Simulation summary

crystal; space group; case; theory; remark; result; expt.
rhombohedral BaB2VO6; No. 148; -; PBE+U; -; magnetic moment 0.10 μB per atom; -
BiSbGa2Te6; -; nanosheet; GLLB-SC; -; hole effective mass mh* harmonically averaged over directions 0.944 m0; -
Hf2Zr3S10; -; sheet, +2.4% biaxial strain in its plane; PET-MAD-S 1.6 (machine-learned potential); without LO-TO splitting; highest-frequency Γ mode without LO–TO splitting 344 cm-1; -
Ge2SSe3; C2; +1.6% uniaxial strain along [001], other dimensions held; PBE; -; static k value 9.8; -
tetragonal Ba2CoS2Br2; No. 139; ferromagnetic; revPBE; -; ΔEf -1.48 eV atom⁻¹; -
hexagonal yttrium aluminum cobalt oxide (Y2AlCoO6); No. 187; keeping the Y2MnCoO6 lattice; r2SCAN; -; "electronic DOS in a window of about ±0.2 eV centered on the Fermi energy 0.216 states/eV per atom; electron spin polarization in an energy window around EF -99.99 %; largest local spin magnetic moment μ_spin 2.843 μB"; -
tetragonal intermetallic MnFePt6; No. 123; ε_[110] = +1.5%, uniaxial; PBEsol; -; magnetic moment 1.07 μB per atom; -
NiSi2; Fm-3m; -; AM05; -; atomic volume 13.0 Å^3/atom; volume = 13.17 Å³/atom (diffraction)
trigonal Si2CGe; No. 156; -; PBEsol; -; electronic DOS in a window of about ±0.4 eV centered on the Fermi energy 0.196 states/eV per atom; -
monoclinic indium gallium aluminum nitride (InGa3Al2N6); No. 8; -; PET-OMat-S (machine-learned potential); -; "Voigt–Reuss–Hill shear modulus 98.99 GPa; Hill Young's modulus EH 247.3 GPa; Hill-averaged Poisson ratio 0.249; HV (empirical estimate) 14.95 GPa; longitudinal sound speed in the polycrystalline material 7.460 km s⁻¹; vt (polycrystal) 4.311 km s⁻¹"; -
rhombohedral ordered Cd0.5Zn0.5Te; No. 160; ε_biax = -1.5% in the (0001) plane; LDA; without LO-TO splitting; highest-frequency Γ mode without LO–TO splitting 185 cm-1; -
HfZr4O10; I4/m; -; r2SCAN; -; electron effective mass 0.90 m0; -
orthorhombic PtSi; -; ε_biax = -2.25% in the (010) plane; PBEsol; -; "electronic DOS in a window of about ±0.2 eV centered on the Fermi energy 0.216 states/eV per atom; strain energy 11.57 meV/atom; average in-plane stress (tensile positive) -5.896 GPa"; -
hexagonal indium gallium arsenide (InGa2As3); No. 186; -; PET-OMat-S+D3(BJ) (machine-learned potential); -; "C44 25.59 GPa; Hill-averaged Poisson ratio 0.283; HV (empirical estimate) 4.596 GPa; longitudinal sound speed in the polycrystalline material 4.338 km s⁻¹; vt (polycrystal) 2.388 km s⁻¹; elastic Debye temperature θD 271.6 K"; -
orthorhombic Hf3ZrCAs3; No. 38; -; PET-OMAD-S (machine-learned potential); -; atomic volume 17.6 Å^3/atom; -
rhombohedral vanadium palladium nickel silicide (V2PdNiSi2); No. 160; -; PET-OMat-S (machine-learned potential); -; "C44 9.10 GPa; Hill-averaged Poisson ratio 0.436; longitudinal sound speed in the polycrystalline material 5.288 km s⁻¹; vt (polycrystal) 1.778 km s⁻¹; elastic Debye temperature θD 243.8 K"; -